We ran PET-OMat-S+D3(BJ) (machine-learned potential) on AuCsBr2Cl (Cm, #8) (+2% biaxial strain parallel to (100)) and found that its volume is 34 Å³ per atom.
Experimentally, unstrained SnCs2Cl6 (vacancy-ordered double perovskite, Fm-3m) has a band gap of 3.9 eV. When vacancy-ordered double perovskite SnCs2Cl6 (+0.75% biaxial strain parallel to (001)) is calculated with HSE06@PBE, the calculated band gap is 4.0 eV.
When a two-dimensional crystal of HfS2 is calculated with HSE06@PBE, the calculated band gap is 2.1 eV.
We ran Stillinger-Weber (force field) on Cd8SSe4Te3 (P3m1, #156) and found that its volume is 30 Å³ per atom.
When Zn2SmNd (Fm-3m) is calculated with GGA-PBEsol, the magnetic moment is 2.4 μB per atom.
When Al2AsSb (P3m1) is calculated with r2SCAN+D3(BJ)-ATM, the hole mass (harmonic mean over directions) is 0.272 m_e, the shear modulus (Hill average) is 37.69 GPa, the Young's modulus (Hill average) is 94.87 GPa, the elastic constant C11 is 121.3 GPa and the elastic constant C12 is 39.35 GPa.
We ran GGA-PBEsol on Li2GeMoO6 (R-3, #148) ([11-20], [1-100] shear strain component = +1.5%) and found that its energy relative to the unstrained cell is 0.799 meV/atom and its shear stress is 1.820 GPa.
We ran PET-OMat-S (machine-learned potential) on ZrSi7C8 (P3m1, #156) and found that its elastic constant C11 is 411.3 GPa, its elastic constant C12 is 96.51 GPa, its elastic constant C13 is 54.45 GPa, its elastic constant C33 is 474.6 GPa and its elastic constant C44 is -148.7 GPa.
When Ga3InN3As (P3m1, #156) is calculated with PET-MAD-S 1.6 (machine-learned potential), the volume is 15 Å³ per atom.
When In3Co4Au (P-6m2, #187) (external pressure of 5 GPa) is calculated with GGA-PBEsol, the lattice constant a is 2.842 Å, the lattice constant c is 17.76 Å, the density is 10.39 g/cm³, the mean distance to the nearest neighbour is 2.543 Å, the shortest distance from In to its first shell of neighbours is 2.715 Å and the longest distance from In to its first shell of neighbours is 2.842 Å.
We ran GGA-PBE on Ti2ScKO6 (Amm2, #38) and found that its density is 3.718 g/cm³, its mean distance to the nearest neighbour is 1.968 Å, its lattice constant a is 7.686 Å, its lattice constant b is 5.498 Å, its lattice constant c is 5.829 Å and its mean distance from the Sc site to its 12 nearest neighbours is 2.700 Å.
When SnPbLi2 (P4/mmm, #123) (+1.5% uniaxial strain parallel to [110]) is calculated with vdW-DF-cx (remark: without LO-TO splitting), the highest zone-center phonon is 314 cm⁻¹.
When VFe4Li7O12 (C2, #5) is calculated with r²SCAN, the magnetic moment is 0.0 μB per atom.
We ran GGA-PBEsol on Cu2AsCl (P3m1, #156) (+2% biaxial strain parallel to (0001)) and found that its strain normal to the (0001) plane is -1.545 %.
When WZrSiGe (Pmm2) (on the lattice of WTiSiGe) is calculated with GGA-PBEsol, the density of states within about 0.2 eV of the Fermi level is 0.363 states/eV per atom.
When MoGeSi (I4mm, #107) is calculated with GGA-PBE, the density of states within about 0.2 eV of the Fermi level is 0.139 states/eV per atom.
We ran GGA-PBE on La2BeSb2S (P-6m2, #187) and found that its volume is 35 Å³ per atom.
When TiHfN (Cmmm, #65) (-1.5% biaxial strain parallel to (001)) is calculated with GGA-PBEsol, the volume is 13 Å³ per atom.
Measurements on WO3 (P21/c) find a = 7.297, b = 7.528, c = 7.68 Å (monoclinic, powder, P21/n setting, XRD Rietveld refinement, on the paper's own axes) and a density of 7.27 g/cm³. When γ-WO3 is calculated with GGA-PBEsol, the lattice constant a is 7.620 Å, the lattice constant b is 7.498 Å, the lattice constant c is 7.698 Å, the density is 7.002 g/cm³, the mean distance to the nearest neighbour is 1.809 Å and the β of the conventional cell is 90.37 °.
We ran MACE-MPA-0 (machine-learned potential) on ZnPbSeTe (P3m1, #156) (remark: without LO-TO splitting) and found that its highest zone-center phonon is 183 cm⁻¹.
When NiFeB2 (Pmc21, #26) is calculated with r²SCAN (remark: doubtful), the density of states within about 0.2 eV of the Fermi level is 0.162 states/eV per atom.
We ran GGA-PBEsol on WHfO5 (Pm, #6) (-1% biaxial strain parallel to (001)) and found that its longest distance from O to its first shell of neighbours is 2.128 Å and its strain normal to the (001) plane is 0.447 %.
We ran PET-OMat-S (machine-learned potential) on Ni8CoFe2Mn (P4mm, #99) and found that its bulk modulus is 171 GPa.
When ordered GaP0.25As0.75 (I-42m, #121) (-1.5% biaxial strain parallel to (001)) is calculated with GGA-PBE, the strain normal to the (001) plane is 1.251 %.